Computed values

We ran HSE06 hybrid DFT on NH4V3O7 (space group P-1) and found that its computed Eg^dir is 2.24 eV.

When OsRbO3 (space group P63/mmc) is calculated with HSE06 hybrid DFT, the computed Eg^dir is 2.19 eV.

When Cd3PAt3 (space group Pm) is calculated with r2SCAN+rVV10, the computed Eg^dir is 1.29 eV, the computed E_gap with SO coupling is 0.78 eV and the computed SOC-corrected minimum direct gap is 0.78 eV.

We ran HSE06 hybrid DFT on CsLiOsCl6 (space group P312) and found that its computed Eg^dir is 1.60 eV.

When C12H6N2O4Pb (space group Pmn21) is calculated with r2SCAN+rVV10, the computed Eg^dir is 2.25 eV and the computed E_gap with SO coupling is 2.23 eV.

Measurements on NiSr2TeO6 (C2/m) find an optical gap of 3.71 eV (from a Tauc plot for direct transitions, at 298 K, by diffuse reflectance, on a powder). When double perovskite NiSr2TeO6 (space group C2/m) is calculated with GW (G0W0@r2SCAN), the computed Eg^dir is 3.61 eV, the computed E_gap with SO coupling is 3.58 eV, the Z(VBM) is 0.70 and the renormalisation factor Z at the conduction-band minimum is 0.81.

When NH4CdCl3 (space group Pnma) is calculated with HSE06 hybrid DFT, the computed Eg^dir is 5.25 eV and the computed E_gap with SO coupling is 5.08 eV.

We ran r2SCAN+rVV10 on Tl3Tb2SbSe6 (space group C2/m) (remark: 4f levels left out) and found that its computed Eg^dir is 1.45 eV, its computed E_gap with SO coupling is 0.66 eV and its computed SOC-corrected minimum direct gap is 1.33 eV.

When cavoite (V3CaO7) is calculated with HSE06 hybrid DFT, the computed Eg^dir is 3.96 eV.

When Os2OCl8 (space group C2/m) is calculated with r2SCAN+rVV10, the computed Eg^dir is 0.84 eV and the computed E_gap with SO coupling is 0.67 eV.

When AmCuOSe (space group P4/nmm) is calculated with HSE06 hybrid DFT, the computed Eg^dir is 1.02 eV.

We ran HSE06 hybrid DFT on PrCeNa2Se4 (space group P2/m) (remark: 4f levels left out) and found that its computed Eg^dir is 2.69 eV.